DFT results

Q: What does GFN1-xTB (tight binding) give for hcp Pd?
A: The volume is 15.9 Å³ per atom.
Experimentally, Pd (Fm-3m) has a volume of 14.71 Å³/atom (diffraction).

Task: estimate the DFT (r2SCAN) result for HoAgSe2 (space group I4_1/amd) (remark: doubtful).
Answer: density of states within about 0.2 eV of the Fermi level 0.359 states/eV per atom and spin polarisation near the Fermi level -74.95 %